Calculated properties

crystal  symmetry  case  theory  remark  result  measured
BaLiTeF  P4/nmm  -0.8% biaxial strain in the (110) plane  PBEsol  -  volume 23.8 Å³ per atom  -
NaCuAlS3  Imm2  -  MACE-MPA-0 (machine-learned potential)  -  lowest optical phonon at the zone centre (negative if imaginary) -244.7 cm⁻¹  -
AlB2-type hafnium diboride  -  pressurized to 4 GPa  PBEsol  -  volume 9.6 Å³ per atom  HfB2 (P6/mmm) at ambient pressure: volume = 9.90 Å³/atom (diffraction)
orthorhombic PdNiSn2  Pmn21  -  PBEsol  -  density of states at the Fermi level 0.258 states/eV per atom  -
trigonal CuHgO2  P3m1  -  MACE-MPA-0 (machine-learned potential)  -  formation energy -0.37 eV per atom  -
monoclinic ordered In0.5Ga0.5Se0.75Te0.25  Cm  +2% (100) biaxial strain  PBE+D3(BJ)  -  calculated smallest direct gap 0.214 eV  -
orthorhombic Ni5Al3  Cmmm  -1% (001) biaxial strain  PBE  doubtful: the k-mesh, or the interpolation on it, may be too coarse  density of states within about 0.2 eV of the Fermi level 0.479 states/eV per atom  -
monoclinic Ni2Cu3  C2/m  +1% (001) biaxial strain  PBE  -  longest distance from Cu to its first shell of neighbours 2.565 Å; strain normal to the (001) plane -1.067 %  -
cubic aluminum arsenide  -  -4.5% (110) biaxial strain  PBEsol  -  density 3.912 g/cm³; mean distance to the nearest neighbour 2.397 Å; shortest distance from Al to its first shell of neighbours 2.397 Å; longest distance from Al to its first shell of neighbours 2.438 Å; strain normal to the (110) plane 3.464 %  unstrained AlAs (F-43m): density = 3.79 g/cm³ (298 K)
cubic BTO  -  -1.2% strain applied along the [111] axis  PBEsol  -  lattice constant a 3.961 Å; density 6.231 g/cm³; mean distance to the nearest neighbour 2.142 Å; shortest distance from Ti to its first shell of neighbours 1.981 Å; longest distance from Ti to its first shell of neighbours 1.981 Å; mean transverse strain 0.267 %  unstrained BaTiO3 (E2_1 (perovskite type), Pm-3m): a = 3.98 Å; unstrained BaTiO3 (cubic perovskite, Pm-3m): density = 6 g/cm³ (approximate)
orthorhombic FeCoPdNi  Pmmm  -3% strain applied along the [100] axis  r2SCAN  -  density of states within about 0.2 eV of the Fermi level 0.451 states/eV per atom; mean Fermi velocity 4.817 10⁵ m/s; spin polarisation near the Fermi level -38.53 %; largest spin moment on one atom 3.095 μB  -
trigonal W2Te  P-3m1  -  LDA  -  density of states within about 0.2 eV of the Fermi level 0.859 states/eV per atom  -
monoclinic Y2HfTiO7  Cm  pressurized to 5 GPa  r2SCAN  doubtful  hole mass (harmonic mean over directions) 6.160 m_e  -
PdFe  P-6m2  -  EAM (force field)  -  elastic constant C44 36.25 GPa; Poisson's ratio (Hill average) 0.367; longitudinal speed of sound in a polycrystal 4.685 km/s; transverse speed of sound in a polycrystal 2.145 km/s; elastic Debye temperature 303.7 K  -
orthorhombic BaPbRu2O6  Imm2  -  TPSS  -  magnetic moment 0.40 μB per atom  -
Sc6HgAlC2  P4/mmm  -2.25% biaxial strain in the (001) plane, other dimensions held  LDA  -  density of states within about 0.2 eV of the Fermi level 0.705 states/eV per atom  -